First-principles data

Formula	Space group	Case	Functional	Remark	Result	experimental value
SnSi2Ge3	P3m1	neutral Ge-on-Sn antisite, 24-atom cell, from the pure elements	PET-OMAD-S (machine-learned potential)	-	ΔE_f -0.29 eV	-
InAlN2	P3m1	neutral Al-on-In antisite, 36-atom cell, from the pure elements	PBE+D4	doubtful: it includes the strain energy of another functional's geometry	ΔE_f -3.47 eV	-
rhombohedral Si3Ge3N8	R-3m	-	PBE+D3(BJ)	doubtful: it includes the strain energy of another functional's geometry	formation energy from the elements -0.64 eV per atom	-
orthorhombic Pb3SSe2	Immm	-	SevenNet-0 (machine-learned potential)	-	formation energy from the elements -0.56 eV per atom	-
tetragonal GeS2 (germanium disulphide)	P4_2/nmc	freestanding sheet, 2-layer-thick film	HSE06@PBE	-	computed lowest direct bandgap 2.558 eV	-
cubic niobium tungsten carbide (NbW3C4)	Pm-3m	-	PBEsol	-	bulk modulus B_0 375 GPa	-
SnSi4Ge5	Cm	B substituting for Si (site 3 of 4), 1 in 12	mBJ	-	computed width of the largest electronic gap close to E_F 0.648 eV; computed HOMO-LUMO energy gap ΔE_HL 0.000 eV	-
GeTe (germanium(II) telluride)	-	(100)-cut slab, ~12 Å thick, outermost Ge replaced by Cd	LDA	-	electron work function 4.87 eV	-
cubic cesium yttrium silver fluoride (Cs2YAgF6)	Fm-3m	(110) slab, film 6.6 angstroms in thickness	rev-vdW-DF2	doubtful: it includes the strain energy of another functional's geometry	surface formation energy 0.37 J/m²	-
trigonal NiSi2 (nickel disilicide)	P-3m1	(11-20) slab, film 4.3 angstroms in thickness	PBE	doubtful: it includes the strain energy of another functional's geometry	surface formation energy 1.17 J/m²	-
rhombohedral NiCoGeSi3	R3m	Pt-on-Ni substitution (Pt_{Ni}), 1 in every 4 substituted	PBE	-	unit cell dimension a 3.897 Å; c lattice constant 19.19 Å; mean dopant–neighbour distance over the 8 closest atoms 2.490 Å; relative change in volume per atom 2.810 %	-
(11-20) rhombohedral Pb2SSe surface	R-3m	film 8.5 angstroms in thickness	HSE06	-	electron affinity 3.25 eV	-
In2Ga2AlP5	Cm	neutral P vacancy (next to 1 Al, 2 Ga and 1 In), 30-atom cell	PBEsol	doubtful	net μ_spin per cell 0.332 Bohr magnetons; largest single-site spin moment (m_max) 0.038 Bohr magnetons	-
(010) monoclinic SnSiO4 surface	Pc	film 10.7 angstroms in thickness	HSE06@PBE	-	ionization potential 9.31 eV	-
rhombohedral iron bismuth selenide (FeBi2Se4)	R-3m	-	rev-vdW-DF2	-	cell volume per atom 25.6 Å^3/atom	-
orthorhombic GeZrO4	Cmmm	-	r2SCAN	-	cell volume per atom 11.1 Å^3/atom	GeZrO4 (I41/a): volume 10.41 Å³/atom (diffraction)
As4S3Se3	Cm	sheet, 3 layers	PBE0@PBE	-	computed lowest direct bandgap 1.821 eV	-
hexagonal tungsten molybdenum nitride (W2MoN3)	P-6m2	neutral N monovacancy (V_{N}) (next to 6 W), 24-atom supercell	PBEsol	-	avg. 1NN radial relaxation around the defect (+ outward, − inward) -0.025 Å; maximum change in position of a host atom 0.036 Å	-
monoclinic Ge2SSe	P2_1/m	freestanding sheet, 1-layer-thick film	rev-vdW-DF2	doubtful	energy of cleavage 0.50 J/m²	-
W2ReS6	Cm	sheet, 1 layer	PBE+D3(BJ)	-	computed energy gap 0.00 eV	-
magnesium zinc sulfide (MgZn4S5)	-	(11-20)-cut slab, around 8 Å in thickness, indices relative to the ordered structure's axes, outermost S exchanged for Te	r2SCAN	-	ionization potential 5.87 eV	-
hexagonal niobium zirconium nitride (NbZrN2)	P-6m2	C-on-N substitution (C_{N}), 1 in every 18 substituted	PBEsol	-	unit cell dimension a 3.051 Å; c lattice constant 5.500 Å; mean dopant–neighbour distance over the 6 closest atoms 2.232 Å; relative change in volume per atom 0.336 %	-
ZrTiSi2	P21/m	(100) surface, 10.3 Å film	PBEsol	-	average distance from each atom to its closest neighbor 2.547 Å; vertical distance between the film's topmost and bottommost nuclei 8.758 Å; shortest nearest-neighbor distance 2.413 Å	-
(001) bcc quicksilver surface	-	film 5.7 angstroms in thickness	PBE	-	computed energy gap 1.59 eV	bulk Hg (solid): band gap 0 eV (a metal, no gap)
InAlO3	R3c	-	PBEsol	-	cell volume per atom 10.2 Å^3/atom	-
GeSb2Se4	R3m	Ti substituting for Sb (site 1 of 2), 12.5% Ti	LDA	doubtful: the moment doesn't fit the electron count, so bands are partly filled on this k-mesh	net μ_spin per cell 0.653 Bohr magnetons; largest single-site spin moment (m_max) 0.422 Bohr magnetons	-
(110) elemental silicon-I surface	-	slab thickness 13.6 Å, H-passivated	r2SCAN	-	ionization potential 4.82 eV	-
(11-20) trigonal HgZnSSe surface	P3m1	film 4.1 angstroms in thickness	HSE06	-	computed energy gap 2.99 eV	-
rhombohedral lithium cadmium zinc phosphide (Li2CdZnP2)	R3m	(11-20) slab, film 6.3 angstroms in thickness	PBE0@PBE	-	computed energy gap 2.20 eV	-
tetragonal gallium aluminum phosphide (GaAl4P5)	I-4	(100) slab, film 8.6 angstroms in thickness	PBEsol	-	ionization potential 5.55 eV	-
orthorhombic rubidium potassium aluminum fluoride (RbKAl2F8)	Cmmm	neutral F monovacancy (V_{F}) (site 3 of 3), 24-atom cell, chemical potentials of the pure elements	PBEsol	-	ΔE_f 6.72 eV	-
anticotunnite sodium monosulfide	-	-	LDA	doubtful: it includes the strain energy of another functional's geometry	formation energy from the elements -1.12 eV per atom	Na2S (cubic, Fm-3m): formation enthalpy -1.29 eV/atom (298 K)